Compound & Space group & System & Theory & Remark & Conduction band minimum below the vacuum level [eV] & observed \\
\hline
Ga2AlAs3 & P3m1 & (11-20) surface, 4.0 Å film & r2SCAN+D3(BJ) & - & 3.65 & - \\
Mo2WS6 & - & Mo_W^0 center in a sheet, 36-site supercell & PBE & - & 4.08 & - \\
zinc blende ZnSe & F-43m & (1 1 0) face, 12.0 Å slab & PBE & - & 3.90 & electron affinity = 4.12 eV ((110) face, photoemission ionisation energy minus band gap) \\
GaAlSbBi & R3m & (11-20) face, 9.0 Å slab & PBE & - & 3.84 & - \\
berndtite (tin disulfide) & P-3m1 & isolated sheet, 2-layer slab & PBE+D3 & - & 5.22 & SnS2 (P-3m1): electron affinity = 4.2 eV \\
SnAg2BaS4 & I222 & (0 0 1) face, 12.5 Å slab & PBEsol+D3(BJ) & - & 4.05 & - \\
AlB5N6 & Cm & isolated sheet, 1-layer & LDA & doubtful & 2.76 & - \\
3R-molybdenum disulfide & R3m & isolated sheet, 1-layer & HSE06 & doubtful: the step to a band edge, which was taken from another method's bands, may not hold here & 3.93 & MoS2 (P63/mmc): electron affinity = 4 eV \\
GaP & - & (10-10) film, about 10 Å thick & PBE0@PBE & - & 3.24 & - \\
Al3N2As & - & (100)-oriented slab, film thickness ~10 Å, plane indexed on the ordered lattice, Sb replacing the outermost As atoms & HSEsol & - & 3.65 & - \\
Zn4CdTe5 & I-4m2 & (1 0 0) face, 8.9 Å slab & PBE & - & 3.61 & - \\
zinc-blende InSb & F-43m & (110) surface, 7.0 Å film & BLYP & - & 3.98 & electron affinity = 4.59 eV (single crystal, (110) face, photoelectric threshold minus gap) \\
NbTaSc2O8 & Immm & (0 0 1) face, 6.8 Å slab & RPBE & - & 3.73 & - \\
BeGeAs2 & R3m & (11-20) face, 3.8 Å slab & WC & - & 4.36 & - \\
AlGa2P2As & P3m1 & (11-20) face, 5.9 Å slab & rSCAN & - & 5.11 & - \\
GeSb2Te4 & R3m & sheet, 2 layers & HSE06 & doubtful & 5.25 & - \\
In2SeS & P3m1 & isolated sheet, 2-layer slab & vdW-DF-C09 & - & 4.53 & - \\
BiSbSeTe2 & R3m & isolated sheet, 3-layer slab & HSE06@PBE & doubtful & 4.30 & - \\
GeSi5 & P3m1 & (11-20) surface, 7.8 Å film, hydrogen-capped & r2SCAN+rVV10 & - & 3.42 & - \\
LaOBiTe2 & P4/nmm & (110) surface, 4.2 Å film & HSE06 & doubtful: the cells may differ in a second way, such as a distortion that only some of them made, so their differences needn't come from the stated change & 3.95 & - \\
Ge5Si & Imm2 & (010) surface, 18.0 Å film, hydrogen-capped & HSE06@PBE & - & 3.46 & - \\
Mo3WS8 & Cm & isolated sheet, 2-layer slab & PBE & doubtful & 4.22 & - \\
GaIn2P3 & P3m1 & (11-20) face, 10.1 Å slab & r2SCAN & - & 4.07 & - \\
r-BN & R3m & sheet, 5 layers & HSE06@PBE & doubtful & 0.89 & BN (cubic, F-43m): electron affinity = -0.3 eV \\
CuTe2Br & P21/c & (0 1 0) face, 12.0 Å slab & BLYP+D3(BJ) & - & 4.97 & - \\
Zn3Mg3SSe5 & Cm & (0 1 0) face, 6.2 Å slab & HSE06@PBE & - & 3.35 & - \\
SnMgO2 & P21/m & (0 1 0) face, 3.5 Å slab & PBE & - & 2.98 & - \\
NaAsF6 (sodium hexafluoroarsenate) & Fm-3m & (0 0 1) face, 12.1 Å slab & PBEsol & - & 4.57 & - \\
Ta2O5 (tantalum pentoxide) & Cmmm & (0 1 0) face, 19.5 Å slab & WC & - & 4.65 & Ta2O5 (phase not stated): electron affinity = 3.2 eV \\
Al3Ga2As5 & Cm & (11-20) face, 4.0 Å slab & SCAN & - & 3.66 & - \\
wurtzite indium nitride & P63mc & (11-20) face, 7.1 Å slab & PBEsol & - & 4.88 & InN (P63mc): electron affinity = 5.8 eV (approximate value) \\
Zn2SrSb2 & P-3m1 & (11-20) face, 4.5 Å slab & PBEsol & - & 3.07 & - \\